Calculated properties

* ordered Mg₀.₅Zn₀.₅O (space group P3m1), uniaxial strain ε = +4.5% along [0001]: DFT (r2SCAN) mean atomic volume 12.0 A^3/atom
* CuIr₃Y₂ (space group R-3m): DFT (LDA) mean atomic volume 16.6 A^3/atom
* A15 IrTi₃ (space group Pm-3n), biaxial ε∥ = +1.2%, (001) plane: DFT (r2SCAN) mean atomic volume 15.6 A^3/atom [experimental value: unstrained IrTi3 (Pm-3n): volume = 15.64 Å³/atom (diffraction)]
* Ca3MgAg2 (space group P4/mmm): hybrid DFT (HSE06) mean atomic volume 28.2 A^3/atom
* Co₃NiZr₈ (space group P422): DFT (r2SCAN) mean atomic volume 18.3 A^3/atom
* InS₂Sb (space group P4/mmm): MACE-MPA-0 (machine-learned potential) mean atomic volume 23.6 A^3/atom
* CdS₂Te₂Zn₃ (space group R3m): DFT (r2SCAN) mean atomic volume 25.3 A^3/atom
* zinc-blende Si₀.₅Ge₀.₅, at 6 GPa: PET-OMAD-S (machine-learned potential) mean atomic volume 19.8 A^3/atom